Computed values

We ran PW91 on As1 In2 P1 (P-4m2) (+2% isotropic strain within the (110) plane) and found that its energy relative to the unstrained structure is 4.487 meV/atom and its avg. in-plane stress (+ = tension) is 1.425 GPa. We ran PBE on Ge5 N8 Si1 (I-4) (remark: doubtful) and found that its hole eff. mass (directional harmonic avg.) is 1.481 mₑ. We ran revPBE on AuAg3In2 (P-6m2) and found that its near-Fermi-level density of states (DOS, window half-width ≈ 0.2 eV) is 0.229 states/eV per atom. When Co4Cd8C (cobalt cadmium carbide) (Fd-3m) is calculated with PBE, the enthalpy of formation is 0.19 eV/atom. We ran MACE-MPA-0 (machine-learned potential) on the Co-Cu compound Co2Cu (I4/mcm) and found that its frequency of the lowest Γ-point optical mode (negative values denote imaginary frequencies) is -32.68 1/cm. We ran SCAN on indium phosphide (+2% isotropic strain within the (001) plane) and found that its energy relative to the unstrained structure is 5.504 meV/atom and its avg. in-plane stress (+ = tension) is 1.840 GPa. When AgTiCo6C2 (silver titanium cobalt carbide) (P4/mmm) is calculated with r2SCAN (remark: doubtful), the enthalpy of formation is 0.05 eV/atom. We ran PET-OMAD-S (machine-learned potential) on Ge2 Pb2 Sn1 (R3m) and found that its enthalpy of formation is 0.22 eV/atom. We ran PBEsol on SrZr3O6 (R32) (at 5 GPa) (remark: doubtful: the gap is so narrow that the bands may be crossed or inverted) and found that its theoretical Eg is 0.05 eV. We ran MACE-MPA-0 (machine-learned potential) on PZT 50/50 (P4/mmm) and found that its frequency of the lowest Γ-point optical mode (negative values denote imaginary frequencies) is -255.9 1/cm. When C1 Hf2 N4 Ti3 (R3m) (-1% isotropic strain within the (0001) plane) is calculated with MACE-MPA-0 (machine-learned potential), the energy relative to the unstrained structure is 3.527 meV/atom and the avg. in-plane stress (+ = tension) is -5.401 GPa. We ran PBEsol on the Au-Cu-Sn compound Au2CuSn3 (C2/m) (-2% axial strain in the [010] direction) and found that its cell parameter a is 22.50 angstrom, its lattice parameter b is 4.177 angstrom, its unit-cell parameter c is 5.370 angstrom, its volumetric mass density is 10.71 g/cm³, its mean distance to the closest neighbouring atom is 2.702 angstrom and its minimum first-shell coordination distance d_min of Cu is 2.680 angstrom. We ran rVV10 on C5 Si4 Zr2 (R-3m) and found that its volume per atom is 12.2 Å³/atom. When HfSSe (P3m1) (-2.4% biaxial strain in the (0001) plane) is calculated with optB88-vdW, the theoretical direct band gap is 1.398 eV. When RbInBr4 (rubidium indium bromide) (P21/c) is calculated with PBEsol, the volumetric mass density is 4.208 g/cm³, the mean distance to the closest neighbouring atom is 2.755 angstrom, the cell parameter a is 7.994 angstrom, the lattice parameter b is 7.215 angstrom, the unit-cell parameter c is 7.139 angstrom and the angle β between the conventional lattice vectors a and c is 94.77 °. When hexagonal boron nitride (-0.8% axial strain in the [1-100] direction) is calculated with LDA, the CBM effective mass is 0.51 mₑ. We ran PBE on the Fe-Pt-Ni compound FePtNi6 (Fm-3m) (+2% biaxial (111) strain at constant perpendicular cell length) and found that its mean distance to the closest neighbouring atom is 2.566 angstrom, its minimum first-shell coordination distance d_min of Pt is 2.566 angstrom and its largest Pt–ligand distance in the first coordination shell is 2.600 angstrom. When Li2TiMoO6 (R3) (on the lattice of Li2HfMoO6) is calculated with LDA, the theoretical Eg is 2.62 eV. When the Co-Ag-Cu compound Co2Ag3Cu11 (P3m1) is calculated with PET-OMat-S (machine-learned potential), the volume per atom is 13.0 Å³/atom. We ran SevenNet-l3i5 (machine-learned potential) on Ga2Al2GeO8 (Cm) (+0.8% biaxial strain in the (001) plane) and found that its volume per atom is 10.9 Å³/atom. When RuIrO4 (ruthenium iridium oxide) (Cmmm) (-1.5% isotropic strain within the (100) plane) is calculated with MACE-MPA-0 (machine-learned potential), the energy relative to the unstrained structure is 8.235 meV/atom and the avg. in-plane stress (+ = tension) is -8.219 GPa. We ran PBEsol on As2 In3 P1 (I-4m2) (+1.5% isotropic strain within the (001) plane) and found that its frequency of the lowest Γ-point optical mode (negative values denote imaginary frequencies) is 48.80 1/cm. When Sr2BiNiO5 (strontium bismuth nickel oxide) (Ima2) is calculated with PBE+U, the volume per atom is 16.1 Å³/atom. When Be2HgZn3S6 (beryllium mercury zinc sulfide) (P3m1) is calculated with MACE-MPA-0+D3(BJ) (machine-learned potential), the enthalpy of formation is -0.77 eV/atom. We ran LDA on CuPF4 (R-3m) and found that its theoretical direct band gap is 0.839 eV. When Nb6SiC2N3 (Amm2) is calculated with r2SCAN, the largest C–ligand distance in the first coordination shell is 2.296 angstrom. When the Ti-Cu-Al compound Ti3CuAl2 (P2/m) (+1% isotropic strain within the (001) plane) is calculated with EAM (force field), the volume per atom is 16.6 Å³/atom. We ran PET-MAD-S 1.6 (machine-learned potential) on CaPbF4 (P4/mmm) (remark: without LO-TO splitting) and found that its highest optical phonon frequency at Γ is 359 1/cm. We ran PBE+D3(BJ) on Se (P3121) (-1% uniaxial strain along [11-20]) and found that its theoretical Eg is 0.42 eV. When unstrained Se (hexagonal selenium, P3121) is measured, the band gap is 1.8 eV (quoted experimental value). When the Ho-V-Rh compound Ho2V4Rh (Cmcm) is calculated with PBE, the enthalpy of formation is 0.17 eV/atom. We ran PBEsol on HfTaN2 (Amm2) (+2% uniaxial strain along [001]) and found that its largest Hf–ligand distance in the first coordination shell is 2.277 angstrom and its average Poisson strain is -0.451 %. When TmSmFe4Co13 (R3m) is calculated with PBE, the enthalpy of formation is -0.09 eV/atom.